First-principles data

Q: What does r2SCAN meta-GGA give for tetragonal ScCu₄ZnAl₂ in P4/mmm, no. 123?
A: The enthalpy of formation is -0.3 eV per atom.

Q: What does DFT (PBEsol) give for W4Si3Ge in C2/m (remark: doubtful: it relaxed to a cell whose proportions differ from the given one's by over 8%)?
A: The average volume per atom is 15 A^3/atom.

Q: What does MACE-MPA-0 (machine-learned potential) give for ZrTiGe in P-62m?
A: The average volume per atom is 18 A^3/atom.

Q: What does r2SCAN meta-GGA give for orthorhombic Ni₃IrCo₄ in C222, no. 21?
A: The average volume per atom is 11 A^3/atom.

Q: What does r2SCAN meta-GGA give for NbGe2 in I4/mmm?
A: The phonon-limited basal-plane resistivity at 300 K is 11.19 μΩ·cm, the ρ_c (phonon-limited, 300 K) is 15.74 μΩ·cm, the electron-phonon mass enhancement parameter λ is 0.300 and the electron mean free path at 300 K is 11.74 nm.
Experiment gives NbGe2 (P6222) a resistivity of 54 μΩ cm (in the basal plane, 300 K, PPMS resistivity), a resistivity of 29 μΩ cm (along c, 300 K, PPMS resistivity) and an electron–phonon coupling constant of 0.51 (by McMillan's formula from the critical temperature, from the heat capacity, on a single crystal).

Q: What does r2SCAN meta-GGA give for tetragonal RhNiSi₂ in P4mm, no. 99?
A: The density is 7.293 g cm⁻³, the mean nearest-neighbour distance is 2.352 angstrom, the lattice constant a is 3.180 angstrom, the c-axis length is 4.905 angstrom and the mean distance between the rhodium site and the 10 closest atoms is 2.586 angstrom.

Task: estimate the AM05 result for trigonal In₂AlN₃ in P3m1, no. 156 (uniaxial strain ∥ [0001]: -0.5%).
Answer: average volume per atom 14 A^3/atom

Task: estimate the r2SCAN+D3(BJ)-ATM result for rhombohedral NaTi₂BiO₆ in R3, no. 146.
Answer: low-frequency dielectric constant 77
Experimentally, Bi0.5Na0.5TiO3 (alloy, R3c) has a static permittivity of 302.6 (ceramic, at 1 kHz).